First-principles data

| crystal | space group | case | experiment | functional | remark | result |
|---|---|---|---|---|---|---|
| Sc6AsP2Sb2Bi | C2/m | - | - | DFT-PBEsol | - | atomic volume 21.7 Å3/atom |
| TiMnFeCo | F-43m | (110) surface, 8.1 Å film | - | vdW-DF-C09 | doubtful: it includes the strain energy of another functional's geometry | E_surf 3.12 J m-2 |
| MgPbSSe | No. 187 | neutral Pb_Se, 32-atom cell | - | rSCAN | doubtful | total magnetic moment per cell 0.131 μ_B; maximum site-projected spin moment 0.033 μ_B |
| BaSr2CrF8(110) | No. 2 | 3.5 Å film | - | DFT-HSE06 | - | maximum site-projected spin moment 3.279 μ_B |
| Zr2TiCo2Si3 | No. 36 | - | - | BEEF-vdW | doubtful: it includes the strain energy of another functional's geometry | energy relative to the composition-weighted average of Zr3Co2Si3 and Ti3Co2Si3 in their Cmcm forms 11.27 meV per atom |
| VAlO3(100) | No. 11 | 9.8 Å film | - | r2SCAN+D3(BJ) | not the ground state | maximum site-projected spin moment 1.694 μ_B |
| rock-salt CrN | Fm-3m | - | volume 8.92 Å³/atom (diffraction) | DFT-r2SCAN | not the ground state | atomic volume 9.2 Å3/atom |
| BaSr8Ca4 | I4/m | (100) surface, 22.1 Å film | - | HSE03 | - | work function 2.58 eV |
| BiIn3Sb2Te9 | No. 8 | 2D sheet, 1 layer | - | rev-vdW-DF2 | doubtful | IP 5.19 eV |
| Y8P4Te3Se | Imm2 | - | - | DFT-PBEsol | - | DOS near E_F (about ±0.4 eV) 0.378 states/eV per atom; energy relative to the composition-weighted average of Y2PTe and Y2PSe in their P63/mmc forms 6.282 meV per atom |
| InGaAl3Sb5 | No. 1 | Si_Sb (next to 2 Al and 2 In), 1 in 15 | - | DFT-HSE06 | - | calculated largest gap near E_F 1.224 eV; calculated electronic gap between occupied and empty levels 0.000 eV |
| Mn4AgAu3Cu4Al4 | No. 215 | - | - | DFT-PBEsol | - | ΔE_f -0.12 eV per atom |
| Cu8In3Sn | No. 156 | neutral V_In (next to 12 Cu, 1 In and 3 Sn), 36-atom cell | - | DFT-PBEsol | - | DOS near E_F (about ±0.4 eV) 0.287 states/eV per atom |
| Cd3Zn2S3Te2 | No. 119 | - | - | N12 | - | m_e* 0.10 m0 |
| Mg6AuZn(100) | No. 139 | 6.8 Å film | - | DFT-PBEsol | - | work function 3.84 eV |
| PbFe2P4O14 | No. 2 | neutral Pb_Fe (site 2 of 2), 42-atom cell | - | PBEsol+DMFT | not the ground state | largest lasting magnetic moment of any d shell in the paramagnetic regime 4.749 μ_B; largest instantaneous d-shell magnetic moment 4.772 μ_B |
| CaPd3Au2(0001) | No. 166 | 7.0 Å film | - | DFT-PBEsol | - | work function 3.81 eV |
| AuCuIn2Te4 | I-42m | - | - | DFT-r2SCAN | - | unit-cell parameter a 6.345 Å; cell length c 12.64 Å |
| Fe6CoPt2Ni(110) | No. 99 | 3.8 Å film | - | HSEsol | - | magnetic moment per atom 2.28 Bohr magnetons per atom |
| Mg2AlBiO6 | No. 146 | neutral V_Mg (site 2 of 2), 40-atom cell | - | mBEEF | - | total magnetic moment per cell 2 μ_B; maximum site-projected spin moment 0.381 μ_B |
| LaPd4Sn6 | No. 121 | - | - | DFT-r2SCAN | - | ΔE_f -0.50 eV per atom |
| Ta12Ag2Ir13 | No. 5 | far pair | - | BEEF-vdW | - | DOS near E_F (about ±0.4 eV) 0.624 states/eV per atom |
| ScFe3 | No. 166 | neutral Fe_Sc (20-fold site), 36-atom cell | - | DFT-PBEsol | - | mean outward NN displacement Δr around the defect -0.027 Å; max. displacement of host atoms 0.088 Å |
| HgZn2S2Te(100) | No. 44 | 8.0 Å film | - | DFT-HSE06 | - | E_vac − E_CBM 3.65 eV |